crystal	symmetry	system	method	remark	computed bandgap [eV]	expt.
silicon(IV) sulfide	I4̄3m, #217	-	HSE06	-	4.49	-
gallium thorium nitride GaTh₃N₅	Pnma, #62	NSP calculation	r2SCANh	-	2.35	-
bismuth gallium oxide BiGaO₃	R3c, #161	-	DD-RSH-CAM with spin-orbit coupling	-	4.51	-
Ac₂Ge₂O₇	Fd3̄m, #227	-	HSE06	-	2.96	-
Bi4As2Se3	P-3m1	-	HSE06	without spin-orbit coupling	0.61	-
gallium tin oxide Ga₄SnO₈	C2/m, #12	-	HSE06	-	4.05	-
AlIrSe3	R-3	-	r2SCAN+rVV10	-	1.19	-
strontium tungsten oxide	I4₁/amd, #141	-	HSE06	-	6.13	-
lead hafnium oxide	I4/m, #87	-	HSE06	-	3.42	PbHfO3 (perovskite, Pbam): band gap 3.4 eV (optical measurement)
Hg₄Sn₃ intermetallic	R3̄m, #166	-	r²SCAN	-	0.00	-
BeB₂CN₄	Pmmn, #59	-	HSE06	-	3.87	-
MnTa2O6	P42/mnm	-	r2SCAN+U	-	2.32	-
MnGe₂O₅	Pnma, #62	-	HSE06	-	2.43	-
Cu₂ZnBSe₃Cl	Pmn2₁, #31	-	HSE06	-	2.10	-
arsenic(II) sulfide	C2/c, #15	-	HSE06	-	2.37	As4S4 (P21/c): band gap 2.4 eV (single crystal, photoconductivity threshold)
dicopper oxide	Fd3̄m, #227	-	r2SCAN+U	-	1.56	Cu2O (cubic): band gap 2.17 eV (0 K, direct)